Within DFT (r2SCAN), orthorhombic Ba1 Ca2 O3 [Immm] is found to have a computed direct band gap of 3.291 eV.
Within DFT (r2SCAN), rhombohedral Br6 Cs2 Hg1 Sn1 [R-3] (+3.6% equibiaxial strain in (0001), other strain components zero) is found to have a computed direct band gap of 1.226 eV.
monoclinic Al2 N1 P1 [Cm] (-3% strain along [100], no Poisson relaxation) was studied in DFT (LDA), where its computed direct band gap equals 0.191 eV.
Within SOGGA11-X, rhombohedral Ag1 Ba2 Sb1 [R3m] is found to have a computed direct band gap of 2.422 eV.
Within DD-PBE0, tetragonal Al1 Ga1 N2 [P4/nmm] is found to have a computed direct band gap of 3.609 eV.
tetragonal S2 Sn1 [I-42d] was studied in hybrid DFT (HSE06), where its computed direct band gap equals 3.018 eV. In the lab, S2 Sn1 (CdI2 type, P-3m1) shows a smallest direct gap of 2.88 eV (single crystal, forbidden direct transitions, optical absorption).
Sr3Sc2O6 [I4/mmm] was studied in DFT (r2SCAN), where its computed direct band gap equals 3.034 eV.
Within MS-B86bl, monoclinic Ga5 In1 S1 Se5 [Cm] (pressure: 3 GPa) is found to have a computed direct band gap of 1.232 eV.
Within DFT (PBEsol), Sr2SiF8 [C2/m] (+3% uniaxial strain along [001]) is found to have a computed direct band gap of 6.677 eV.
Within HSE06+D3(BJ), monoclinic Ge1 Mg1 O3 [P21/m] is found to have a computed direct band gap of 5.015 eV. In experiments on Ge1 Mg1 O3 (Pbca), the optical gap is 5.68 eV (polycrystal, 295 K, diffuse reflectance).
Within r²SCAN0, monoclinic O4 Sc1 Y1 [Cm] is found to have a computed direct band gap of 6.761 eV.
Within DFT (LDA), Mg3V2O8 [Cmce] (+1.5% biaxial strain in the (100) plane, other dimensions held) is found to have a computed direct band gap of 3.257 eV. In the lab, unstrained Mg3V2O8 (Cmce) shows an optical gap of 3.85 eV (fundamental absorption boundary, optical absorption).
rhombohedral Ca2 S1 Se1 [R-3m] (uniaxially strained by +1.5% along [0001]) was studied in hybrid DFT (HSE06), where its computed direct band gap equals 3.955 eV.
orthorhombic Al2 S1 Te2 [Imm2] was studied in DD-r²SCANH, where its computed direct band gap equals 3.801 eV.
monoclinic Ag2 Br6 Pb1 Sn1 [Cm] was studied in TASK, where its computed direct band gap equals 3.683 eV.
Within DFT (LDA), orthorhombic B2 Cd1 O4 [Cccm] (uniaxially strained by +0.8% along [100]) is found to have a computed direct band gap of 2.941 eV.
Within hybrid DFT (HSE06), monoclinic P2 Pd1 [C2/c] is found to have a computed direct band gap of 1.378 eV.
Within hybrid DFT (HSE06), tetragonal Ge1 N4 Sn1 Zn2 [I-4] (uniaxially strained by -0.5% along [001]) is found to have a computed direct band gap of 2.039 eV.
chalcopyrite-type ZnGeP2 (+1% (110) biaxial strain) was studied in hybrid DFT (HSE06), where its computed direct band gap equals 2.123 eV, its energy relative to the unstrained structure equals 2.280 meV atom⁻¹ and its average in-plane stress (σxx + σyy)/2 (tensile > 0) equals 1.791 GPa. In experiments on unstrained ZnGeP2 (I-42d), the smallest direct gap is 2.39 eV (300 K, reflectance spectra).
Within r²SCAN0+SOC, orthorhombic Al1 As2 Ga4 P3 [Imm2] is found to have a computed direct band gap of 2.850 eV.
Within M06-SX, AuInSe2 [R-3m] is found to have a computed direct band gap of 1.365 eV.
tetragonal Cd1 Li1 Rb1 S2 [I-4m2] was studied in GW (G₀W₀@HSE06), where its computed direct band gap equals 3.748 eV.
Within DFT (LDA), rhombohedral Ge1 Mg1 N2 [R-3m] (uniaxially strained by -0.5% along [11-20]) is found to have a computed direct band gap of 2.729 eV. Experimentally, Ge1 Mg1 N2 (Pna21) has a band gap of 4.28 eV (film, optical transmittance).
Within hybrid DFT (HSE06), tetragonal As5 B1 Ga4 [I-4m2] (uniaxially strained by -1% along [100]) is found to have a computed direct band gap of 1.159 eV, an energy relative to the unstrained structure of 0.922 meV atom⁻¹ and a uniaxial stress (tension positive) of -1.422 GPa.